DFT results

- TlPr3O6 in Ia-3: r2SCAN least Grüneisen parameter of a zone-centre line above 50 cm⁻¹ -0.15, highest zone-centre line's Grüneisen parameter 1.41, highest zone-centre line's slope with pressure 6.11 cm⁻¹ per GPa, highest vibration at Γ, without the longitudinal shift 529 cm⁻¹, slope with pressure of the highest Raman-active line 5.00 cm⁻¹ per GPa, bulk modulus under hydrostatic pressure 122 GPa
- ScIrGe in No. 62: r2SCAN least Grüneisen parameter of a zone-centre line above 50 cm⁻¹ 1.30, highest zone-centre line's Grüneisen parameter 1.68, highest zone-centre line's slope with pressure 3.04 cm⁻¹ per GPa, highest vibration at Γ, without the longitudinal shift 294 cm⁻¹, highest Raman-active line's slope with pressure 3.04 cm⁻¹ per GPa, bulk modulus under hydrostatic pressure 163 GPa
- MoGe2 in No. 62: r2SCAN least Grüneisen parameter of a zone-centre line above 50 cm⁻¹ 0.91, highest zone-centre line's Grüneisen parameter 1.71, highest zone-centre line's slope with pressure 2.98 cm⁻¹ per GPa, highest vibration at Γ, without the longitudinal shift 298 cm⁻¹, highest Raman-active line's slope with pressure 2.94 cm⁻¹ per GPa, bulk modulus under hydrostatic pressure 171 GPa
- CeOs2Si2 in No. 139: r2SCAN least Grüneisen parameter of a zone-centre line above 50 cm⁻¹ 0.67, highest zone-centre line's Grüneisen parameter 0.81, highest zone-centre line's slope with pressure 2.12 cm⁻¹ per GPa, highest vibration at Γ, without the longitudinal shift 400 cm⁻¹, highest Raman-active line's slope with pressure 2.12 cm⁻¹ per GPa, bulk modulus under hydrostatic pressure 152 GPa
- BeCdGe2As4 in No. 82: r2SCAN least Grüneisen parameter of a zone-centre line above 50 cm⁻¹ -1.03, highest zone-centre line's Grüneisen parameter 1.65, highest zone-centre line's slope with pressure 11.40 cm⁻¹ per GPa, highest vibration at Γ, without the longitudinal shift 470 cm⁻¹, highest Raman-active line's slope with pressure 11.40 cm⁻¹ per GPa, bulk modulus under hydrostatic pressure 68 GPa
- CaPtGe2 in Immm: r2SCAN least Grüneisen parameter of a zone-centre line above 50 cm⁻¹ -0.04, highest zone-centre line's Grüneisen parameter 2.28, highest zone-centre line's slope with pressure 6.17 cm⁻¹ per GPa, highest vibration at Γ, without the longitudinal shift 266 cm⁻¹, highest Raman-active line's slope with pressure 6.17 cm⁻¹ per GPa, bulk modulus under hydrostatic pressure 98 GPa
- Sr3Cu4Ge4 in No. 71: r2SCAN least Grüneisen parameter of a zone-centre line above 50 cm⁻¹ 0.77, highest zone-centre line's Grüneisen parameter 1.98, highest zone-centre line's slope with pressure 6.48 cm⁻¹ per GPa, highest vibration at Γ, without the longitudinal shift 219 cm⁻¹, highest Raman-active line's slope with pressure 5.88 cm⁻¹ per GPa, bulk modulus under hydrostatic pressure 67 GPa
- Ti2ZnGe3 in Amm2: r2SCAN least Grüneisen parameter of a zone-centre line above 50 cm⁻¹ 1.36, highest zone-centre line's Grüneisen parameter 1.51, highest zone-centre line's slope with pressure 4.04 cm⁻¹ per GPa, highest vibration at Γ, without the longitudinal shift 310 cm⁻¹, highest Raman-active line's slope with pressure 4.04 cm⁻¹ per GPa, bulk modulus under hydrostatic pressure 116 GPa
- HfMoGe in No. 62: r2SCAN least Grüneisen parameter of a zone-centre line above 50 cm⁻¹ 1.32, highest zone-centre line's Grüneisen parameter 1.68, highest zone-centre line's slope with pressure 2.77 cm⁻¹ per GPa, highest vibration at Γ, without the longitudinal shift 309 cm⁻¹, highest Raman-active line's slope with pressure 2.77 cm⁻¹ per GPa, bulk modulus under hydrostatic pressure 187 GPa
- HfCuGeAs in P4/nmm: r2SCAN least Grüneisen parameter of a zone-centre line above 50 cm⁻¹ 1.08, highest zone-centre line's Grüneisen parameter 2.31, highest zone-centre line's slope with pressure 3.86 cm⁻¹ per GPa, highest vibration at Γ, without the longitudinal shift 214 cm⁻¹, highest Raman-active line's slope with pressure 3.86 cm⁻¹ per GPa, bulk modulus under hydrostatic pressure 128 GPa
- YPt2Ge in No. 62: r2SCAN least Grüneisen parameter of a zone-centre line above 50 cm⁻¹ 1.45, highest zone-centre line's Grüneisen parameter 1.81, highest zone-centre line's slope with pressure 3.08 cm⁻¹ per GPa, highest vibration at Γ, without the longitudinal shift 243 cm⁻¹, highest Raman-active line's slope with pressure 3.08 cm⁻¹ per GPa, bulk modulus under hydrostatic pressure 142 GPa
- chalcopyrite-type ZnSiP2: r2SCAN least Grüneisen parameter of a zone-centre line above 50 cm⁻¹ -0.51, highest zone-centre line's Grüneisen parameter 1.33, highest zone-centre line's slope with pressure 6.95 cm⁻¹ per GPa, highest vibration at Γ, without the longitudinal shift 489 cm⁻¹, highest Raman-active line's slope with pressure 6.95 cm⁻¹ per GPa, bulk modulus under hydrostatic pressure 94 GPa [experiment: highest zone-centre phonon 494 cm⁻¹ (optical phonon spectroscopy)]
- InSbTe2 in No. 166: r2SCAN+rVV10 least Grüneisen parameter of a zone-centre line above 50 cm⁻¹ -0.01, highest zone-centre line's Grüneisen parameter 0.72, highest Raman-active line's slope with pressure 3.58 cm⁻¹ per GPa, highest zone-centre line's slope with pressure 2.24 cm⁻¹ per GPa, highest vibration at Γ, without the longitudinal shift 124 cm⁻¹, bulk modulus under hydrostatic pressure 40 GPa
- BaIn2Sb4 in No. 62: r2SCAN+rVV10 least Grüneisen parameter of a zone-centre line above 50 cm⁻¹ 0.64, highest zone-centre line's Grüneisen parameter 0.80, highest Raman-active line's slope with pressure 3.93 cm⁻¹ per GPa, highest zone-centre line's slope with pressure 3.93 cm⁻¹ per GPa, highest vibration at Γ, without the longitudinal shift 183 cm⁻¹, bulk modulus under hydrostatic pressure 37 GPa
- HfCo2Si2 in No. 139: r2SCAN least Grüneisen parameter of a zone-centre line above 50 cm⁻¹ 1.19, highest zone-centre line's Grüneisen parameter 1.75, highest zone-centre line's slope with pressure 4.52 cm⁻¹ per GPa, highest vibration at Γ, without the longitudinal shift 536 cm⁻¹, highest Raman-active line's slope with pressure 4.52 cm⁻¹ per GPa, bulk modulus under hydrostatic pressure 207 GPa
- defect chalcopyrite ZnIn2Te4: r2SCAN+rVV10 least Grüneisen parameter of a zone-centre line above 50 cm⁻¹ -0.44, highest zone-centre line's Grüneisen parameter 1.18, highest Raman-active line's slope with pressure 6.80 cm⁻¹ per GPa, highest zone-centre line's slope with pressure 6.80 cm⁻¹ per GPa, highest vibration at Γ, without the longitudinal shift 182 cm⁻¹, bulk modulus under hydrostatic pressure 32 GPa [experiment: highest zone-centre phonon 171 cm⁻¹ (far-infrared reflectivity)]
- La2CdGe3 in No. 62: r2SCAN least Grüneisen parameter of a zone-centre line above 50 cm⁻¹ 0.94, highest zone-centre line's Grüneisen parameter 1.26, highest zone-centre line's slope with pressure 4.37 cm⁻¹ per GPa, highest vibration at Γ, without the longitudinal shift 234 cm⁻¹, highest Raman-active line's slope with pressure 4.39 cm⁻¹ per GPa, bulk modulus under hydrostatic pressure 67 GPa
- Cu2CdGeTe2S2 in No. 5: r2SCAN least Grüneisen parameter of a zone-centre line above 50 cm⁻¹ -1.53, highest zone-centre line's Grüneisen parameter 1.76, highest zone-centre line's slope with pressure 9.24 cm⁻¹ per GPa, highest vibration at Γ, without the longitudinal shift 332 cm⁻¹, highest Raman-active line's slope with pressure 9.24 cm⁻¹ per GPa, bulk modulus under hydrostatic pressure 63 GPa
- Ga2SiTe in No. 122: r2SCAN+rVV10 least Grüneisen parameter of a zone-centre line above 50 cm⁻¹ -1.48, highest zone-centre line's Grüneisen parameter 1.08, highest Raman-active line's slope with pressure 7.44 cm⁻¹ per GPa, highest zone-centre line's slope with pressure 7.44 cm⁻¹ per GPa, highest vibration at Γ, without the longitudinal shift 412 cm⁻¹, bulk modulus under hydrostatic pressure 59 GPa
- α-ThSi2-type LaSi2: r2SCAN least Grüneisen parameter of a zone-centre line above 50 cm⁻¹ 0.93, highest zone-centre line's Grüneisen parameter 1.14, highest zone-centre line's slope with pressure 5.95 cm⁻¹ per GPa, highest vibration at Γ, without the longitudinal shift 414 cm⁻¹, highest Raman-active line's slope with pressure 5.95 cm⁻¹ per GPa, bulk modulus under hydrostatic pressure 80 GPa
- InGeTe3 in No. 162: r2SCAN+rVV10 least Grüneisen parameter of a zone-centre line above 50 cm⁻¹ -0.38, highest zone-centre line's Grüneisen parameter 0.33, highest Raman-active line's slope with pressure 4.18 cm⁻¹ per GPa, highest zone-centre line's slope with pressure 4.18 cm⁻¹ per GPa, highest vibration at Γ, without the longitudinal shift 286 cm⁻¹, bulk modulus under hydrostatic pressure 23 GPa
- Co3GaGe2 in No. 191: r2SCAN least Grüneisen parameter of a zone-centre line above 50 cm⁻¹ -0.12, highest zone-centre line's Grüneisen parameter 1.84, highest zone-centre line's slope with pressure 4.34 cm⁻¹ per GPa, highest vibration at Γ, without the longitudinal shift 343 cm⁻¹, highest Raman-active line's slope with pressure 1.81 cm⁻¹ per GPa, bulk modulus under hydrostatic pressure 145 GPa
- Er2ZnGe3 in Pnma: r2SCAN least Grüneisen parameter of a zone-centre line above 50 cm⁻¹ 1.11, highest zone-centre line's Grüneisen parameter 1.30, highest zone-centre line's slope with pressure 3.92 cm⁻¹ per GPa, highest vibration at Γ, without the longitudinal shift 249 cm⁻¹, highest Raman-active line's slope with pressure 3.92 cm⁻¹ per GPa, bulk modulus under hydrostatic pressure 83 GPa
- ZrCo2Si2 in No. 139: r2SCAN least Grüneisen parameter of a zone-centre line above 50 cm⁻¹ 1.17, highest zone-centre line's Grüneisen parameter 1.84, highest zone-centre line's slope with pressure 4.73 cm⁻¹ per GPa, highest vibration at Γ, without the longitudinal shift 513 cm⁻¹, highest Raman-active line's slope with pressure 4.73 cm⁻¹ per GPa, bulk modulus under hydrostatic pressure 199 GPa
- Ag2HgSnSeS3 in No. 8: r2SCAN+rVV10 least Grüneisen parameter of a zone-centre line above 50 cm⁻¹ -0.89, highest zone-centre line's Grüneisen parameter 1.43, highest Raman-active line's slope with pressure 9.69 cm⁻¹ per GPa, highest zone-centre line's slope with pressure 9.69 cm⁻¹ per GPa, highest vibration at Γ, without the longitudinal shift 338 cm⁻¹, bulk modulus under hydrostatic pressure 50 GPa
- AgMg2InSe4 in No. 8: r2SCAN+rVV10 least Grüneisen parameter of a zone-centre line above 50 cm⁻¹ -1.74, highest zone-centre line's Grüneisen parameter 1.35, highest Raman-active line's slope with pressure 9.01 cm⁻¹ per GPa, highest zone-centre line's slope with pressure 9.01 cm⁻¹ per GPa, highest vibration at Γ, without the longitudinal shift 313 cm⁻¹, bulk modulus under hydrostatic pressure 47 GPa
- LaCoGe2 in No. 63: r2SCAN least Grüneisen parameter of a zone-centre line above 50 cm⁻¹ 0.41, highest zone-centre line's Grüneisen parameter 1.69, highest zone-centre line's slope with pressure 4.89 cm⁻¹ per GPa, highest vibration at Γ, without the longitudinal shift 269 cm⁻¹, highest Raman-active line's slope with pressure 4.89 cm⁻¹ per GPa, bulk modulus under hydrostatic pressure 93 GPa